Computed values

r2SCAN meta-GGA run on Na4ZnPBr3 [P63/mmc] finished: density = 3.32 g/cm³, energy above competing phases = 10 meV/atom, cohesive energy = 2.84 eV/atom
r2SCAN+D4 run on ZrTe2Br5 [C2/m] finished: calculated band gap = 1.10 eV
HSE06 hybrid DFT run on GaOBr [Pca21] finished: calculated least direct gap = 3.30 eV
phonons alone in PBEsol, at 300 K run on LiLaSn2 [Cmcm] finished: mean free path of electrons at 300 K = 7.7 nm
a learned potential, harmonic, on a structure that the potential relaxed and DFT didn't run on Ni3CdZn2 [P4/mmm] finished: lowest optical phonon at Γ (negative if imaginary) by a learned potential = 101 cm⁻¹, highest phonon at Γ without the LO shift by a learned potential = 245 cm⁻¹, lowest phonon among the waves that double the cell (negative if imaginary) by a learned potential = 35 cm⁻¹, most imaginary phonon (negative, or 0 if there is none) by a learned potential = 0 cm⁻¹, top of the phonon spectrum by a learned potential = 267 cm⁻¹, mean phonon frequency by a learned potential = 168 cm⁻¹
DFT (PBEsol) run on ZnCrF6 [R-3] finished: formation energy = -2.39 eV/atom
DFT (PBEsol) run on LiZnGa [P-6m2] finished: density = 5.15 g/cm³, states at Fermi level = 0.22 per eV per atom
DD-r2SCANH with spin-orbit coupling run on Ba(ClO2)2 [C2/m] finished: excess of the least direct gap over the band gap by DD-r2SCANH = 0.03 eV
r2SCAN with spin-orbit coupling run on Zn(NH3)I [C2/m] finished: band gap with spin-orbit coupling in r2SCAN = 2.78 eV
an independent-particle absorption spectrum (r2SCAN, shifted to HSE06's gap) run on TiTa2O7 [Cm] finished: birefringence at 589 nm = 0.056, refractive index at 589 nm = 2.17, calculated height of the onset of absorption above the band gap = 0.16 eV; vs observed: TiTa2O7 (alloy, C2/m): refractive index = 2.29 (at 589 nm, spectroscopic ellipsometry)
PET-OMAD, anharmonic (SCPH) (on a structure that the potential relaxed and DFT didn't) run on TlBiF4 [P4/mmm], temperature: 300 finished: lowest static frequency in the superlattice at 300 K by SCPH in a learned potential = -16 cm⁻¹, static frequency of the softest mode that doubles the cell at 300 K by SCPH in a learned potential = -16 cm⁻¹, static frequency of the lowest optical mode at Γ, if it's polar, at 300 K by SCPH in a learned potential = 43 cm⁻¹, anharmonicity σ at 300 K by SCPH in a learned potential = 0.45
r2SCAN+rVV10 run on PClF2 [P21/m] finished: volume = 19.8 Å³/atom